Computed values

BaAlGe [P-6m2, No. 187]
functional: r²SCAN
second-order elastic constant C13: 21.31 GPa
second-order elastic constant C33: 75.78 GPa
second-order elastic constant C44: 36.01 GPa
ν_VRH: 0.188
polycrystalline longitudinal elastic wave velocity v_l: 4.613 km s⁻¹
v_t (polycrystal): 2.860 km s⁻¹

Rb2PdTe2 [Immm, No. 71], -1.5% biaxial strain in the (001) plane
functional: HSE06@PBE
calculated lowest direct band-gap energy E_dir: 2.210 eV

Sc3RuC4 [Immm, No. 71], -1% biaxial strain in the (001) plane
functional: PBEsol
calculated band gap E_g: 0.00 eV

HfSi5C6 [P3m1, No. 156]
functional: PBEsol
calculated band gap E_g: 1.05 eV

CdHg3Zn2S6 [P3m1, No. 156]
functional: r²SCAN
remark: doubtful
ΔH_f: -0.52 eV per atom

Ir4Ni2Ge3 [Amm2]
functional: PET-OMat-S (machine-learned potential)
volume: 14.0 Å³/atom

Al4HfC4 [P-3m1]
functional: optB88-vdW
calculated band gap E_g: 0.00 eV

Zr6CN3 [R3, No. 146], -1.5% biaxial strain in the (0001) plane
functional: r²SCAN
volume: 14.4 Å³/atom

h-ScN [P63/mmc]
functional: TPSS
calculated lowest direct band-gap energy E_dir: 1.226 eV
measured: ScN (rock-salt, Fm-3m): smallest direct gap 2.1 eV

InB3N4 [P-43m]
functional: PBE
ΔH_f: -0.16 eV per atom

ordered Cd0.5Hg0.5Se [P3m1, No. 156], +1.5% uniaxial strain along [1-100]
functional: PET-OMat-S (machine-learned potential)
remark: without LO-TO splitting
highest-frequency Γ mode without LO–TO splitting: 168 cm-1

γ-aluminium hydride, -4.5% biaxial strain in the (010) plane
functional: PET-OMat-S+D3(BJ) (machine-learned potential)
volume: 8.7 Å³/atom
measured: unstrained AlH3 (Pnnm): volume 9.52 Å³/atom (293 K, diffraction)

ordered Hf0.5Zr0.5O2 [P-4m2, No. 115]
functional: PBE
remark: doubtful
harmonic average of the effective mass of holes over crystal directions: 1.303 m0

Ta2WPtSi4 [Pm, No. 6]
functional: LDA
remark: doubtful: it includes the strain energy of another functional's geometry
ΔH_f: -0.25 eV per atom

Li2BaI4 [P-42m, No. 111]
functional: PET-OMAD-S (machine-learned potential)
volume: 44.1 Å³/atom

ordered Na0.5Li0.5TaO3 [R3, No. 146]
functional: rSCAN
remark: doubtful: it includes the strain energy of another functional's geometry
ΔH_f: -2.87 eV per atom

NbTi2O6 [P-3m1]
functional: PBE+U
density of states within about 0.2 eV of the Fermi energy: 0.540 states/eV per atom
spin polarization around the Fermi energy: 99.00 %
highest spin moment of any atom: 0.430 Bohr magnetons

ordered InTe0.5Se0.25S0.25 [P3m1, No. 156]
functional: PET-OMat-S+D3(BJ) (machine-learned potential)
remark: without LO-TO splitting
highest-frequency Γ mode without LO–TO splitting: 234 cm-1

Ga2AlAs3 [Imm2, No. 44], -0.8% biaxial strain in the (001) plane
functional: PBEsol
cell parameter a: 3.995 angstrom
unit cell dimension b: 11.98 angstrom
lattice parameter c: 5.724 angstrom
density: 4.744 g/cc
average nearest-neighbour interatomic distance: 2.454 angstrom
minimum first-shell distance around Al: 2.452 angstrom

ordered Hf0.5Zr0.5N [P-6m2, No. 187], +1.2% uniaxial strain along [0001]
functional: vdW-DF-C09
remark: doubtful
Fermi velocity averaged over the Fermi surface: 5.749 10⁵ m/s

rutile hafnium dioxide [P42/mnm, No. 136], +3.6% uniaxial strain along [100]
functional: PBEsol
calculated lowest direct band-gap energy E_dir: 3.854 eV
measured: unstrained HfO2 (monoclinic, P21/c): smallest direct gap 5.61 eV (powder, 300 K, diffuse reflectance)

LaRh2Ge2 [I4/mmm, No. 139], at 8 GPa
functional: r²SCAN
density of states within about 0.2 eV of the Fermi energy: 0.460 states/eV per atom

ordered SnCdSe1.5Te0.5 [Pmmm, No. 47], +2.25% biaxial strain in the (001) plane, other dimensions held
functional: PBE
remark: doubtful
strain energy: 8.844 meV/atom

dipotassium triselenide (K2Se3) [Cmc21, No. 36], -3% biaxial strain in the (010) plane
functional: PBE
volume: 30.5 Å³/atom
measured: unstrained K2Se3 (Cmc21): volume 30.89 Å³/atom (diffraction)